With PET-MAD-S 1.6+D3(BJ) (machine-learned potential), we obtain for rhombohedral ordered Ga₀.₅Al₀.₅As₀.₅Sb₀.₅ (R3m) an average volume per atom of 25.4 Å^3/atom.
Experimentally, BN (P63/mmc) has a volume of 9.04 Å³/atom (diffraction). Calculations on h-boron nitride (P6₃/mmc) with r2SCAN+rVV10 yield an average volume per atom of 8.8 Å^3/atom.